MnNi3B2C2 [P-6m2] was studied in DFT-LDA, where its ρ_calc equals 7.299 g/cm3, its average distance from each atom to its closest neighbor equals 1.870 Å, its lattice parameter a equals 3.209 Å, its lattice constant c equals 7.059 Å and its mean distance between the nickel site and the 6 closest atoms equals 2.067 Å. Within DFT (PBEsol), PbCd6HgSe8 [Pm] (remark: doubtful: the gap is so narrow that the bands may be inverted) is found to have a directionally averaged hole effective mass (harmonic mean) of 0.784 mₑ. Within DFT (PBE), a free-standing 2D crystal of BiAsSeTe2 is found to have an ionization potential of 5.0 eV. dyscrasite (Ag3Sb) [Pmm2] ((001) plane strained biaxially by -0.5%) was studied in SCAN, where its DOS near E_F (about ±0.2 eV) equals 0.267 states/eV per atom. Within r2SCAN meta-GGA, Pd2Si [P63/mmc] is found to have a cell volume per atom of 14 A^3/atom. In the lab, Pd2Si (P-62m) shows a volume of 13.94 Å³/atom (diffraction). NbSiC2 [P3m1] (at 8 GPa) was studied in DFT (PBE), where its calculated band gap equals 0.0 eV. In4AlGaSe3S3 [Cm] was studied in r²SCAN+D3(BJ), where its directionally averaged hole effective mass (harmonic mean) equals 0.460 mₑ. Within DFT (PBE), Ge2CO6 [C222] is found to have an enthalpy of formation of -1.2 eV/atom. GaAl2Sb2As [Imm2] (+1.5% biaxial strain in the (001) plane) was studied in PW91, where its cell volume per atom equals 28 A^3/atom. Within EAM (force field), ZrAg5 [F-43m] is found to have a cell volume per atom of 18 A^3/atom. Within RPBE, Sc3LaO6 [R3] is found to have a bulk modulus B of 136 GPa. W [Im-3m] was studied in revTPSS, where its DOS near E_F (about ±0.2 eV) equals 0.441 states/eV per atom, its average Fermi velocity equals 8.214 10⁵ m/s, its G_Hill equals 164.9 GPa, its Hill-averaged Young's modulus equals 423.6 GPa, its elastic stiffness c11 equals 553.5 GPa and its elastic stiffness c12 equals 215.0 GPa. Experiment gives it a shear modulus of 160.6 GPa (bcc), a Young's modulus of 410 GPa (bcc), a C11 of 523 GPa (cubic, single crystal, 298 K, adiabatic) and a C12 of 198 GPa (cubic, single crystal, 293 K).